DFT results

Within r²SCAN, hexagonal Ba3O9Sb2Zn in #194 (crystal structure from r2SCAN with D4 dispersion) (remark: of the electrons alone, at long wavelengths) is found to have a refractive index of 1.99 and a birefringence of 0.0313. Within r2SCANh, spinel CdCr2Se4 (r2SCAN-optimized structure) is found to have a theoretical band gap of 1.35 eV. Experiment gives it a band gap of 1.3 eV (spinel, 298 K, approximate). Within GGA-PBE, orthorhombic Br3CsPb is found to have an elastic constant C33 of 20.7 GPa, an elastic constant C44 of 5.1 GPa and an elastic constant C66 of 6.1 GPa. filled skutterudite P12PrRu4 was studied in BEEF-vdW, where its volume equals 15.7 Å³/atom. Within r2SCAN+U with independent particles and HSE06's gap, where absorption reaches 1 per μm, orthorhombic O18Se5Sr2V3 in #62 (r2SCAN+U relaxed structure) is found to have a theoretical optical gap of 4.02 eV. CrB-type BNb was studied in r2SCAN+rVV10, where its volume equals 11.4 Å³/atom. Experimentally, it has a volume of 11.39 Å³/atom (diffraction). spessartine garnet Al2Mn3O12Si3 was studied in HSE, where its bulk modulus equals 176 GPa. Measurements on it find a bulk modulus of 171.8 GPa (spessartine, powder, static compression XRD). dolomite C2CaMgO6 was studied in optB86b-vdW, where its lattice constant a equals 4.828 Å and its lattice constant c equals 15.898 Å. In the lab, C2CaMgO6 (R-3) shows a = 4.799, c = 15.986 Å (dolomite, partly cation-disordered by heat treatment at 1200 C). CeN in Fm-3m was studied in DFT-LDA, where its formation energy equals -1.69 eV/atom. When CeN (Fm-3m) is measured, the formation enthalpy is -326.6 kJ/mol (298 K). barite-type ClKO4 was studied in B3LYP, where its lattice constant a equals 8.990 Å, its lattice constant b equals 5.850 Å and its lattice constant c equals 7.410 Å. In the lab, it shows a = 8.82 Å (oP24, on the paper's own axes). Within GGA-PBEsol, tetragonal Ag2Cs2S4Ti in #132 is found to have a lattice constant a of 5.933 Å and a lattice constant c of 13.601 Å. Measurements on it find a = 6.024, c = 13.566 Å (153 K, X-ray diffraction). tetragonal C2Ce in #139 was studied in PBE0, where its lattice constant a equals 3.874 Å and its lattice constant c equals 6.469 Å. Measurements on it find a = 3.88, c = 6.49 Å (C11). Within DFT-LDA, calcite-type CMgO3 is found to have a volume of 8.9 Å³/atom. Experimentally, CMgO3 (R-3c) has a volume of 9.29 Å³/atom (diffraction). Within HSEsol, h-LuMnO3 in #185 is found to have a formation energy of -2.95 eV/atom. Within HSE, L12 AlZr3 is found to have a formation energy of -0.29 eV/atom. Within LAK, tetragonal La2O2Te in #139 is found to have a formation energy of -3.24 eV/atom.